First-principles data

According to PET-OMAD-S (machine-learned potential), monoclinic nickel cobalt boride (NiCoB₂) (No. 11) has a V/N of 8 A^3/atom.
According to PET-OMat-S+D3(BJ) (machine-learned potential), SrTiO3 (R3m) (+2.25% biaxial strain in the (11-20) plane) has a strain energy of 10.17 meV atom⁻¹ and an average of the two in-plane principal stresses (tension taken as positive) of 5.701 GPa.
At the GGA-PBEsol level, TiVGe2Si2 (F222) (+2.25% shear strain between [001] and [100]) shows an average nearest-neighbour interatomic distance of 2.530 Å, a distance from silicon to the closest atom in its first coordination shell of 2.520 Å and a distance from Si to its farthest first-shell neighbor of 2.765 Å.
According to GGA-PBE, 24R-carborundum (No. 160) (+0.75% uniaxial strain along [11-20]) has a c of 60.67 Å, a ρ_calc of 3.158 g/cm³, an average nearest-neighbour interatomic distance of 1.895 Å, a distance from carbon to the closest atom in its first coordination shell of 1.894 Å, a distance from C to its farthest first-shell neighbor of 1.903 Å and an average Poisson strain of -0.108 %. As measured, unstrained SiC (27R, R3m) has a = 3.073, c = 67.86 Å. As measured, unstrained SiC (moissanite (hexagonal), P63mc) has a density of 3.2 g/cm³.
At the AM05 level, ScAlP2 (P3m1) (at 4 GPa) shows a V/N of 22 A^3/atom.
At the GGA-PBE level, WO3 (P-421m) (+1.5% biaxial strain in the (001) plane, other dimensions held) shows an average of the two in-plane principal stresses (tension taken as positive) of 4.381 GPa.
According to GGA-PBE, monoclinic vanadium tantalum niobium oxide (V₂TaNbO₈) (No. 12) (-1.5% uniaxial strain along [100]) has a DOS within ~0.4 eV of EF of 0.520 states/eV per atom, a spin polarization P close to the Fermi level of 87.92 %, a maximum spin magnetic moment on a single atom of 1.679 Bohr magnetons, a strain energy of 1.165 meV atom⁻¹ and a uniaxial stress (tension positive) of -1.954 GPa.
At the PBE0@PBE level, monoclinic yttrium orthoniobate (No. 4) shows a calculated band-gap energy of 5.5 eV. Experimentally, YNbO4 (C2/c) has an optical gap of 4.1 eV (absorbance spectrum).
According to GGA-PBE, tetragonal Ca-Al-Bi compound Ca₄AlBi (No. 99) has a formation energy per atom of -0.4 eV atom⁻¹.
At the r2SCAN+rVV10 level, monoclinic ordered GeSe₀.₇₅Te₀.₂₅ (No. 6) shows a calculated band-gap energy of 0.8 eV.
At the PET-OMat-S (machine-learned potential) level, cubic Y-Sc-Rh compound Y₃ScRh₄ (No. 229) shows a V/N of 19 A^3/atom.
According to GGA-PBE, Ba2ZrTiO6 (P4/mmm) (-0.8% biaxial strain in the (110) plane) has a cell length a of 5.823 Å, a c of 4.126 Å, a ρ_calc of 6.051 g/cm³, an average nearest-neighbour interatomic distance of 2.196 Å, a distance from zirconium to the closest atom in its first coordination shell of 2.063 Å and a distance from Zr to its farthest first-shell neighbor of 2.133 Å.
At the PBE0@PBE level, orthorhombic ordered Hf₀.₅Zr₀.₅Se₂ (No. 59) shows a calculated minimum direct band gap of 1.856 eV.
According to GGA-PBE, orthorhombic ordered Sn₀.₅Ge₀.₅O₂ (No. 65) (-2% biaxial strain in the (001) plane) (remark: without LO-TO splitting) has a maximum zone-center phonon frequency (no LO-TO splitting) of 780 1/cm.
According to r²SCAN, C (Fd-3m) (-0.5% biaxial strain in the (001) plane) has a calculated band-gap energy of 4.3 eV. In the lab, unstrained C (diamond, Fd-3m) shows a band gap of 5.47 eV.
According to MACE-MPA-0 (machine-learned potential), monoclinic barium lead ruthenium oxide (Ba₂PbRuO₆) (No. 12) has a K0 of 96 GPa.
At the GGA-PBE level, Pb2Hg2S3Se (P3m1) shows a hole eff. mass (directional harmonic avg.) of 0.227 mₑ.
According to GLLB-SC, tetragonal barium calcium titanium oxide (BaCaTi₂O₆) (No. 123) (+3% biaxial strain in the (110) plane) has a hole eff. mass (directional harmonic avg.) of 1.490 mₑ.
According to r²SCAN, MgNb2O6 (P42/mnm) has a calculated minimum direct band gap of 2.642 eV. Measurements on MgNb2O6 (Pbcn) find an optical gap of 4.2 eV (single crystal, 15 K, optical absorption edge).
According to GGA-PBEsol, rhombohedral SiTiN₂ (No. 166) (at 15 GPa) has a cell length a of 2.722 Å, a c of 15.15 Å, a ρ_calc of 5.328 g/cm³, an average nearest-neighbour interatomic distance of 1.949 Å and an average distance from the Si site to its 6 nearest neighbors of 1.874 Å.
According to optB88-vdW, monoclinic ordered CdS₀.₁Se₀.₉ (No. 8) has a hole eff. mass (directional harmonic avg.) of 0.156 mₑ.
According to GGA-PBE, orthorhombic Li-Zr-Nb-Ag compound LiZrNbAg (No. 25) has a cell length a of 2.772 Å, a b lattice parameter of 4.451 Å, a c of 11.85 Å, a ρ_calc of 6.788 g/cm³, an average nearest-neighbour interatomic distance of 2.692 Å and a distance from lithium to the closest atom in its first coordination shell of 2.600 Å.
At the MACE-MPA-0+D3(BJ) (machine-learned potential) level, orthorhombic InAl₂As₂Sb (No. 44) (on the lattice of GaAl2As2Sb) (remark: without LO-TO splitting) shows a maximum zone-center phonon frequency (no LO-TO splitting) of 383 1/cm.
According to MEAM (force field), hexagonal Ni-Cu compound NiCu (No. 187) has a V/N of 11 A^3/atom.
At the GGA-PBEsol level, LaAlO3 (Imma) shows a ρ_calc of 6.583 g/cm³, an average nearest-neighbour interatomic distance of 2.010 Å, a cell length a of 5.339 Å, a b lattice parameter of 7.539 Å, a c of 5.362 Å and a shortest interatomic distance involving Al of 1.899 Å. Measurements on LaAlO3 (rhombohedral perovskite, R-3c) find a density of 6.51 g/cm³.
According to vdW-DF-cx, rhombohedral zinc germanium dinitride (No. 160) (at 5 GPa) has a V/N of 11 A^3/atom. Experimentally, ZnGeN2 (Pna21) at ambient pressure has a volume of 11.40 Å³/atom (diffraction).
According to HSE03, trigonal scandium indium aluminum nitride (ScInAl₂N₄) (No. 156) has a calculated band-gap energy of 2.5 eV.
At the GGA-PBE level, ZrTiO4 (P21212) (remark: without LO-TO splitting) shows a maximum zone-center phonon frequency (no LO-TO splitting) of 760 1/cm. When ZrTiO4 (alloy, Pbcn) is measured, the highest zone-centre phonon is 799 cm⁻¹ (Raman spectroscopy).
According to PBE+U, monoclinic europium dysprosium cobalt germanide (EuDyCoGe₂) (No. 12) has a formation energy per atom of -0.6 eV atom⁻¹.
At the EAM (force field) level, cubic Au-Cu-Ti compound AuCu₂Ti (No. 216) (remark: without LO-TO splitting) shows a maximum zone-center phonon frequency (no LO-TO splitting) of 232 1/cm.
According to GLLB-SC, γ-trisilicon tetranitride has a calculated minimum direct band gap of 5.899 eV. Measurements on Si3N4 (Fd-3m) find a band gap of 5.05 eV (γ, spinel, direct).
According to HSE, Ti2CO2 (I-4m2) (+3% uniaxial strain along [100]) has a calculated band-gap energy of 1.8 eV.